Formula & Symmetry & System & expt. & Method & Remark & Result \\
\hline
ScTaN2 & R-3m & - & - & r2SCAN & - & D_calc 9.74 g/cm3; energy above the convex hull of competing phases 149 meV per atom; atomization energy per atom 7.11 eV/atom; density of states at the Fermi energy 0.31 per eV per atom \\
CuNbN2 & R-3m & - & - & r2SCAN & - & K_0 211 GPa \\
PtAu2Sn4(10-1) slab & C2/m & - & - & RPBE & - & specific surface energy 0.50 J/m^2 \\
ZnIn2TeS3 & P3m1 & - & - & r2SCAN+rVV10 & - & K_0 41 GPa \\
TiNb2C2(11-1) slab & C2/c & - & - & r2SCAN & - & vacuum work function 3.42 eV \\
Ga5Ge(221) slab & Cmmm & - & - & r2SCAN & - & vacuum work function 4.26 eV \\
Na15AgPt8H16F64 & C2 & - & - & HSE06 & - & calculated bandgap 3.82 eV \\
quaternary Heusler MnFeCoGe & - & - & saturation moment per atom 1.052 μB (5 K, SQUID magnetometry) & r2SCAN & - & magnetization M 1.01 μB/atom \\
tungstenite (WS2) & P63/mmc & - & - & the single-layer tool (HSE06, on r2SCAN+D4's structure) & - & HSE06 energy gap of a single layer in vacuum 2.31 eV \\
Cu7Ge & Fm-3m & - & - & r2SCAN & - & modulus of rigidity 49 GPa; modulus of elasticity 133 GPa \\
MgZr6N & P-1 & - & - & r2SCAN & - & lowest formation energy of an A_B + B_A antisite defect pair 0.42 eV \\
ordered Ga0.5Al0.5N & P3m1 & - & - & r2SCAN & - & atomic volume 10.9 Å³/atom \\
ZrCuSn(210) slab & Pnma & - & - & r2SCAN & - & vacuum work function 4.01 eV \\
Nb3Mo7 & P4/mmm & - & - & r2SCAN & - & formation energy per atom -0.11 eV/atom \\
ZnAlAsSe & R3m & (11-20) surface, slab: large & - & the study of adsorption in HSE06+D4 (starting from r2SCAN's structures) & - & E_ads(O) from HSE06+D4 0.13 eV; E_ads(S) from HSE06+D4 -0.23 eV; HSE06-D4 adsorption energy of O relative to that of S 0.356 eV \\
EuYIn & P63/mmc & - & - & r2SCAN & - & atomic volume 30.1 Å³/atom \\
Bi3Ru3O11 & Pn-3 & (110) surface & - & r2SCAN & - & specific surface energy 1.05 J/m^2 \\
Cs24Pr8BiSb15O48 & P3m1 & - & - & r2SCAN & - & formation energy per atom -2.08 eV/atom \\
Ag5Au4Zn2 & C2/m & - & - & r2SCAN & - & atomic volume 16.8 Å³/atom \\
V2C & Pbcn & - & volume 10.99 Å³/atom (diffraction) & LDA & - & atomic volume 10.4 Å³/atom \\
Mn4FeGe3(2-1-12) slab & P-31m & - & - & r2SCAN & - & vacuum work function 4.30 eV \\
AgZnB4C16N16 & C2/m & - & - & r2SCAN+rVV10 & - & atomic volume 15.3 Å³/atom \\
ZnAl & R-3m & (0001) surface & - & r2SCAN & - & vacuum work function 4.25 eV \\
TbRuCu & Imma & - & - & r2SCAN+rVV10 & 4f moments left out & magnetization M 0.00 μB/atom \\